Simulation summary

alpha-aluminium oxide (R-3c, rhombohedral), r²SCAN-relaxed geometry by HSE06 (remark: on the structure from r²SCAN) -> electronic dielectric constant 3.05; vs observed: electronic permittivity = 3.1 (single crystal, 300 K)
CTGS (calcium tantalum gallium silicate) by revPBE+D3 -> electronic dielectric constant 3.49
BaNd2CuO5 (P4/mbm), on the r2SCAN+D4 structure by HSE06 (remark: on the structure from r²SCAN+D4) -> electronic dielectric constant 4.44
rock-salt sodium iodide, based on the r²SCAN-rVV10 crystal structure by PBEsol (remark: on the structure from r²SCAN+rVV10) -> electronic dielectric constant 3.48; vs observed: electronic permittivity = 2.91 (rock-salt, square of optical refractive index)
thallous chloride (Pm-3m, cubic) by PBE -> electronic dielectric constant 5.05; vs observed: electronic permittivity = 5.1 (square of refractive index)
green phase BaTm2CuO5 by revPBE+D3 -> electronic dielectric constant 6.32
rhombohedral lithium metaniobate (R3c, rhombohedral), at the r2SCAN+D4 geometry by r2SCAN -> electronic dielectric constant 4.92; vs observed: electronic permittivity = 4.5 (single crystal, at 1060 nm, square of refractive index at 1.06 um)
nickel tantalate (P42/mnm, tetragonal) by HSE06+D3 (remark: D3 may have made this false) -> electronic dielectric constant 4.78
B1 lithium chloride, r²SCAN-relaxed geometry by r²SCAN with independent particles and HSE06's gap -> electronic dielectric constant 2.93; vs observed: electronic permittivity = 2.75 (optical)
langasite-type strontium tantalum gallium silicate by HSEsol -> electronic dielectric constant 3.14
BiSbTeSe2 (R3m, rhombohedral), at the r2SCAN+D4 geometry by r2SCAN -> electronic dielectric constant 20.3; vs observed: BiSbTeSe2 (alloy, R-3m): electronic permittivity = 35 (in the basal plane, infrared reflectance and interference fringes)
trirutile zinc tantalate by r2SCAN -> electronic dielectric constant 5.10